NaPr2OsO6 (P21/c): theory against experiment

Volume. In the lab it is 13.06 Å³/atom (294 K, diffraction). Calculations give 13.23 Å³/atom with r2SCAN.